{"compound": "Ca4CuNi3Si8", "space_group": "C2/m", "method": "DFT (r2SCAN)", "calculated electronic band gap [eV]": 0.00}
{"compound": "CoCrAs2", "space_group": "Pmn21", "method": "HSEsol", "net magnetic moment μ [μ_B/atom]": 0.88}
{"compound": "FeCoNi2Pt4", "space_group": "I4/mmm", "method": "DFT (r2SCAN)", "D(E) averaged from about 0.4 eV below to about 0.4 eV above E_F [states/eV per atom]": 0.701, "near-E_F spin polarization [%]": -55.82, "polycrystalline shear modulus in the Voigt-Reuss-Hill approximation [GPa]": 74.78, "E_VRH [GPa]": 202.4, "largest local magnetic moment (spin contribution) [Bohr magnetons]": 3.449, "Poisson's ratio (Voigt–Reuss–Hill average)": 0.353}
{"compound": "FeB (iron monoboride)", "space_group": "Cmcm", "method": "DFT-PBEsol", "volume [Å^3/atom]": 7.7, "experimental value": "FeB (Pnma): volume = 8.23 Å³/atom (300 K, diffraction)"}
{"compound": "L12 titanium trialuminide", "system": "Nb-for-Ti substitution (NbTi), 1 of 8 replaced", "method": "MACE-MPA-0 (machine-learned potential)", "ΔE_sub [eV]": 0.36}
{"compound": "Zr5Co2Ga", "space_group": "I4/mcm", "system": "Pb-for-Ga substitution (PbGa), 1 of 4 replaced", "method": "DFT (LDA)", "D(E) averaged from about 0.4 eV below to about 0.4 eV above E_F [states/eV per atom]": 1.211}
{"compound": "La3Sn4Bi", "space_group": "I4/mcm", "system": "neutral Bi vacancy, 32-atom cell, from the pure elements", "method": "r2SCAN+rVV10", "remark": "doubtful: it includes the strain energy of another functional's geometry", "defect formation enthalpy ΔH_f [eV]": 1.97}
{"compound": "La2Ni3Si2", "system": "thin (001)-oriented layer, approximately 12 Å thick, indexed in the ordered unit cell, with Pt on the outermost Ni sites", "method": "hybrid DFT (HSE06)", "vacuum work function [eV]": 4.15}
{"compound": "RbUAuTe3 (110)", "space_group": "Cmcm", "system": "8.3 Å slab", "method": "DFT-PBEsol", "surface energy γ [J m⁻²]": 0.43}
{"compound": "FeGaAl", "space_group": "I4mm", "system": "neutral antisite Al on the Fe sublattice (AlFe), vs. pure elements, 27 atoms/cell", "method": "SevenNet-0 (machine-learned potential)", "defect formation enthalpy ΔH_f [eV]": 1.47}
{"compound": "Ru3Ga2Al", "system": "thin (010)-oriented layer, slab thickness ca. 13 Å, Miller indices {110} in the underlying cubic lattice, In substitution at the outermost Ga positions", "method": "hybrid DFT (HSE06)", "vacuum work function [eV]": 4.46}
{"compound": "ordered Hf0.75Zr0.25PdGe", "space_group": "Pm", "method": "DFT-PBEsol", "formation energy per atom [eV atom⁻¹]": -0.92}
{"compound": "BaLaCuSe3", "space_group": "Pnma", "method": "DFT (r2SCAN)", "cell parameter a [Å]": 11.28, "lattice parameter b [Å]": 4.297, "cell parameter along the c axis [Å]": 13.94}
{"compound": "SrCaZnP2", "space_group": "Cmc21", "method": "DFT-PBEsol", "remark": "without LO-TO splitting", "highest Γ-point phonon frequency [cm-1]": 295}
{"compound": "TiPtSi2", "space_group": "Pmn21", "system": "(100) surface, 10.0 Å film", "method": "HISS+SOC", "remark": "doubtful: it includes the strain energy of another functional's geometry", "surface energy γ [J m⁻²]": 1.16}
{"compound": "CdBiAsO5", "space_group": "P-1", "method": "DFT (r2SCAN)", "volume [Å^3/atom]": 14.6}
{"compound": "L12 Pt3Ag", "space_group": "Pm-3m", "method": "rMS-RPBEl", "D(E) averaged from about 0.4 eV below to about 0.4 eV above E_F [states/eV per atom]": 0.880}
{"compound": "Sc4Ir3Ag (11-20)", "space_group": "R-3m", "system": "11.4 Å slab", "method": "r2SCAN+SOC", "calculated electronic band gap [eV]": 0.00}
{"compound": "LaIr2Al3 (110)", "space_group": "Cmcm", "system": "12.3 Å slab", "method": "DFT (r2SCAN)", "D(E) averaged from about 0.2 eV below to about 0.2 eV above E_F [states/eV per atom]": 0.512}
{"compound": "Pd11SiIn4", "space_group": "Immm", "system": "middle dopant pair", "method": "r2SCAN+SOC", "D(E) averaged from about 0.4 eV below to about 0.4 eV above E_F [states/eV per atom]": 0.354}
{"compound": "NbW3SSe7", "space_group": "Pm", "system": "neutral W vacancy (VW) (site 1 of 3), vs. pure elements, 24 atoms/cell", "method": "rMS-RPBEl", "remark": "doubtful: it includes the strain energy of another functional's geometry", "defect formation enthalpy ΔH_f [eV]": 3.55}
{"compound": "Zr2BiO2", "space_group": "I4/mmm", "method": "rMS-RPBEl", "remark": "doubtful: it includes the strain energy of another functional's geometry", "formation energy per atom [eV atom⁻¹]": -2.08}
{"compound": "Pt4CuGa", "space_group": "C2/m", "system": "(100) surface, 16.5 Å film", "method": "r2SCAN+SOC", "remark": "doubtful: it includes the strain energy of another functional's geometry", "surface energy γ [J m⁻²]": 1.82}
{"compound": "PdSn6Bi2", "space_group": "P31m", "method": "DFT (r2SCAN)", "D(E) averaged from about 0.4 eV below to about 0.4 eV above E_F [states/eV per atom]": 0.427}